Formula	Space group	Case	experimental value	Functional	Remark	Calculated direct gap E_g,dir [eV]
GeSiO4	P-6m2	-	-	PBE	-	3.951
BiSc2N3	Immm	-	-	HSE06	-	1.671
CaTiO₃ (calcium titanate)	P4mm, tetragonal	-	CaTiO3 (orthorhombic perovskite, Pnma): smallest direct gap = 3.5 eV (Gamma-Gamma, approximate)	GW (G₀W₀@LDA)	-	4.819
Al₄TeSe₂S	P3m1, trigonal	-	-	GW (G₀W₀@PBE)	-	2.373
Mo2SSe3	-	sheet, +0.75% biaxial strain in its plane	-	GFN1-xTB (tight binding)	-	1.259
cubic strontium hafnate	Pm3̄m, cubic	-	SrHfO3 (Pnma): band gap = 6.1 eV (film, spectroscopic ellipsometry)	r²SCAN	-	4.628
chalcopyrite CuGaSe2	I-42d	-	band gap = 1.68 eV (chalcopyrite, 300 K)	HSE06	-	1.359
ScYN2	P4/mmm	on the lattice of ScInN2	-	PBEsol0	doubtful: the step to a band edge, which was taken from another method's bands, may not hold here	1.508
SiGe₅P₈	Cc, monoclinic	-	-	PBE	-	0.279
SnZrO₃	Pm3̄m, cubic	-	-	HSE06@PBE	-	2.715
Ba₃SnTi₂O₉	P4/mmm, tetragonal	biaxially strained by -0.5% in the (100) plane	-	PBE0+D3(BJ)-ATM	-	4.101
W₄SeS₇	Cm, monoclinic	biaxially strained by -2.4% in the (100) plane	-	PBEsol	-	1.256
KNbSe₂	P6₃/mmc, hexagonal	-	-	r²SCAN	-	1.173
Sc₂InAlO₆	R3, rhombohedral	-	-	BLYP	-	4.120
Sn2Ti2SSe7	P3m1	+2.4% uniaxial strain along [11-20]	-	HSE06	-	0.742
CoSnO3	R-3	-	-	r²SCAN	not the ground state	0.901
SrCaO2	P4/mmm	-	-	GW (G₀W₀@PBE)	-	5.365
ScGaN₂	P3m1, trigonal	biaxially strained by +1% in the (112̄0) plane	-	BLYP	-	1.914
InS (indium monosulfide)	C2/m, monoclinic	-	InS (orthorhombic, Pnnm): smallest direct gap = 2.58 eV (single crystal, 10 K, optical absorption)	GW (G₀W₀@PBE)	-	2.041
Sc₂InN₃	I4/mmm, tetragonal	-	-	HSEsol	-	1.598
rhombohedral barium titanate	-	[0001] axis strained by -4.5%, remaining dimensions unchanged	unstrained BaTiO3 (tetragonal, P4mm): smallest direct gap = 3.05 eV (single crystal, 298 K, from k^2 extrapolation, optical absorption edge)	PBE0	-	4.054
Cu₄ClI₃	Cm, monoclinic	applied [001]–[010] shear of +5.4%	-	GFN1-xTB (tight binding)	-	2.190
Sc₈AlInN₁₀	R3̄m, rhombohedral	-	-	HSE06	-	2.365
PbAl₂HfO₆	Imm2, orthorhombic	-	-	HSE06@PBE	-	4.870